Computed values

Q: What does GW (G₀W₀@PBEsol) give for HfZr2TiO8 (I-4) (+2% uniaxial strain along [110])?
A: The theoretical band gap is 5.33 eV.

Experimentally, SnS0.25Se0.75 (alloy, Pnma) at ambient pressure has a band gap of 0.94 eV (300 K).
Task: estimate the HSE06@PBE result for ordered SnS₀.₂₅Se₀.₇₅ (Pm) (under an applied pressure of 6 GPa) (remark: doubtful: the step to a band edge, which was taken from another method's bands, may not hold here).
Answer: theoretical band gap 0.31 eV

Experiment gives MnAs (P63/mmc) a band gap of 0 eV (metallic, no gap).
Q: What does DFT-PBE give for MnAs (P6₃/mmc)?
A: The theoretical band gap is 0.00 eV.

Measurements on SnO2 (P42/mnm) find a band gap of 3.5 eV (approximate).
Task: estimate the TPSS result for SnO₂ (P6₃22).
Answer: theoretical band gap 2.13 eV